Simulation summary

According to r2SCAN, Ba2In2Sn2As (C2/m) has a Ba 5p PDOS per atom integrated over occupied states of 6.0, a barium 5p band centre (filled states only, Fermi level at zero) of -13.79 eV, an In 5s PDOS per atom integrated over occupied states of 1.4, an indium 5s band centre (filled states only, Fermi level at zero) of -4.68 eV, an In 5p PDOS per atom integrated over occupied states of 1.8 and a Sn 5s PDOS per atom integrated over occupied states of 1.6.
According to r2SCAN, hexagonal Zr₂AsN (P6₃/mmc, #194) has an absorptive part of the interband relative permittivity at 0.5 eV of 53, an absorptive part of the interband relative permittivity at 0.75 eV of 48, an absorptive part of the interband relative permittivity at 1 eV of 39, an absorptive part of the interband relative permittivity at 1.25 eV of 29, an absorptive part of the interband relative permittivity at 1.5 eV of 25 and an absorptive part of the interband relative permittivity at 2 eV of 18.
According to r2SCAN, rhombohedral AgMg₂NpO₆ (R3, #146) has a nearest-neighbour Np–O distance of 2.01 angstrom, a nearest-neighbour Mg–O distance of 2.05 angstrom and a nearest-neighbour Ag–O distance of 2.29 angstrom.
At the r2SCAN level, LaPdGa4 (Cmcm) shows an electric field gradient Vzz at La of 5.86 ×10²¹ V/m², a ηQ(La) of 0.47, a La quadrupolar coupling magnitude of 29.2 MHz, a frequency of the uppermost La NQR line of 6.11 MHz, an electric field gradient Vzz at Pd of -1.36 ×10²¹ V/m² and a ηQ(Pd) of 0.89.
At the r²SCAN+rVV10 level, orthorhombic BaSbI (Cmcm, #63) shows a ratio of absorption cross-section to particle volume for a small sphere suspended in water at wavelengths of 400 to 700 nm of 34 μm²/μm³ and a ratio of absorption cross-section to particle volume for a small sphere suspended in water at wavelengths of 700 to 1350 nm of 5.8 μm²/μm³.
According to r2SCAN, Ca2ZrSnO6 (R3) has an average electron effective mass of 0.81 m₀.
According to r²SCAN shifted to the HSE06 gap, monoclinic RuAsSe (P2₁/c, #14) has a calculated absorption onset relative to the band gap of 0.42 eV, a direct-transition absorption onset at α = 10 × 10⁴ cm⁻¹ of 1.79 eV, a direct absorption coefficient at 589 nm of 23 per μm and an ideal PCE at 0.5 μm absorber thickness (direct transitions only) of 20.6 %.
According to r2SCAN, orthorhombic Sc₂Pd₃Ga₅ (Cmc2₁, #36) has a Ga 4p PDOS per atom integrated over occupied states of 2.2 and a gallium 4p band centre (filled states only, Fermi level at zero) of -3.26 eV.
At the r2SCAN level, tetragonal Ca₂Pd₃AuSi₄ (P4̄m2, #115) shows a free-carrier plasma energy without interband screening of 5.01 eV, a localised surface plasmon Q factor (−ε1/ε2) for 633 nm light of 0.71, a solar absorptance αs (opaque) of 37 %, a visible light transmittance of a 10 nm film of 44 % and an average interband ε₂ between 800 and 2500 nm of 27.
At the r²SCAN+rVV10 level, tetragonal Cs₂LiAuCl₆ (I4/mmm, #139) shows a hole effective mass in the ab plane of 4.4 m₀ and a hole mass parallel to the c-axis of 1.7 m₀.
According to r²SCAN+rVV10, orthorhombic C₈H₆Br₂CdN₄ (Cmcm, #63) has a valence-band density-of-states effective mass of 3.7 m₀, a valence band effective density of states Nv at 300 K of 1.8e+20 per cm³ and an energy separation between the two highest valence bands of 0.08 eV.
According to r2SCAN, Ba8RhIn2 (C2/m) has a Rh local moment of -0.11 Bohr magnetons.
According to r2SCAN, tetragonal Sc₄MgIr₅ (P4/mmm, #123) has a calculated band gap of 0.0 eV.
According to r²SCAN+rVV10, defect chalcopyrite CdGa2Se4 (I-4) has an average electron effective mass of 0.18 m₀. When it is measured, the electron mass is 0.14 m_e (single crystal, 13 K, analysis of measured exciton spectra).
According to r2SCAN, cubic Y₆Mg₂₃ (Fm3̄m, #225) has an Y 4d PDOS per atom integrated over occupied states of 2.5 and an yttrium 4d band centre (filled states only, Fermi level at zero) of -1.08 eV.
According to r2SCAN, tetragonal RaHg₄ (I4/mmm, #139) has a N(EF) with SOC of 0.39 per eV per atom.